Experiment gives LaF3 (P-3c1) an ionisation energy of 11.7 eV (film, ultraviolet photoemission threshold). According to r2SCAN, a (0001) slab of tysonite lanthanum(III) fluoride (P-3c1) (outermost layer 3 F, subsurface F, from the bulk band edges) has an E_vac − E_VBM of 9.20 eV.